Computed values

| formula | space group | case | functional | remark | result | experiment |
|---|---|---|---|---|---|---|
| LiTaO3 | R-3c | -1.5% uniaxial strain along [1-100] | PW91 | - | atomic volume 10.8 Å³/atom | unstrained LiTaO3 (R3c): volume = 10.57 Å³/atom (293 K, diffraction) |
| PbRuP2 | R3m | - | DFT (PBEsol) | - | formation enthalpy 0.11 eV atom⁻¹ | - |
| Fe | No. 225 | - | r2SCAN+rVV10 | doubtful | second-order elastic constant C44 276.4 GPa; Hill-averaged Poisson ratio 0.255; polycrystalline longitudinal sound velocity 7.811 km s⁻¹; transverse acoustic velocity v_T in polycrystalline form 4.478 km s⁻¹; θ_D^el 690.6 K | Fe (Im-3m): Poisson's ratio = 0.291 (isotropic-solid value), longitudinal speed of sound = 6.064 km/s (298 K); Fe (phase not stated): Debye temperature = 467 K (calorimetric, approximate high-temperature limit); Fe (α, Im-3m): transverse speed of sound = 3.24 km/s (298 K) |
| La4Y2O9 | No. 12 | under biaxial strain of +0.8% in the (001) plane | DFT (r2SCAN) | - | computed band gap 4.32 eV | - |
| 4H-ZnS | - | - | PET-OMat-S+D3(BJ) (machine-learned potential) | without LO-TO splitting | highest-frequency Γ mode without LO–TO splitting 344 cm⁻¹ | ZnS (F-43m): highest zone-centre phonon = 277 cm⁻¹ (Raman scattering at room temperature) |
| CaMg2N2 | No. 164 | - | DFT (r2SCAN) | - | computed minimum vertical band gap 2.761 eV | band gap = 3.2 eV (trigonal P-3m1, powder, 300 K, diffuse reflectance) |
| HfZrCl8 | P-1 | -1.2% biaxial strain in the (100) plane | PBE+D3(BJ) | doubtful | reciprocal of the direction-averaged inverse hole effective mass 1.785 m0 | - |
| Ca2H2ClBr | No. 99 | - | GW (G0W0 from PBE) | - | computed minimum vertical band gap 6.302 eV | - |
| Hf4CdSnC2 | No. 187 | - | SevenNet-l3i5 (machine-learned potential) | - | G_Hill 47.78 GPa; polycrystalline Young's modulus (Hill) 125.3 GPa; second-order elastic constant C11 182.3 GPa; second-order elastic constant C12 82.38 GPa; second-order elastic constant C13 75.49 GPa; second-order elastic constant C33 166.9 GPa | - |
| GaTa | Cmmm | -1.5% uniaxial strain along [010] | DFT-LDA | - | atomic volume 15.7 Å³/atom | - |
| In2AlSb3 | No. 156 | uniaxially strained by +2% along [11-20] | DFT-LDA | - | mean lateral strain ε_lat -0.558 % | - |
| VO2(R) | - | uniaxially strained by +2% along [100] | revTPSS | - | magnetic moment 0.33 μ_B/atom | - |
| WOTe | No. 187 | - | rev-vdW-DF2 | - | mass density 10.43 g/cm3; average nearest-neighbor distance ⟨d_NN⟩ 2.430 Å; unit-cell parameter a 3.125 Å; lattice constant c 12.33 Å; ⟨d⟩ from the Te site to its 3 NNs 2.708 Å | - |
| SnGe2O6 | No. 5 | - | revPBE+D3 | doubtful: it includes the strain energy of another functional's geometry | formation enthalpy -1.45 eV atom⁻¹ | - |
| MoNb5N6 | Cmmm | - | DFT (PBE) | - | DOS within ~0.4 eV of E_F 0.511 states/eV per atom | - |
| ZnFe2O4 | No. 141 | at the lattice parameters of CdFe2O4 | DFT (PBEsol) | - | average nearest-neighbor distance ⟨d_NN⟩ 2.035 Å; ⟨d⟩ from the Zn site to its 4 NNs 2.056 Å | - |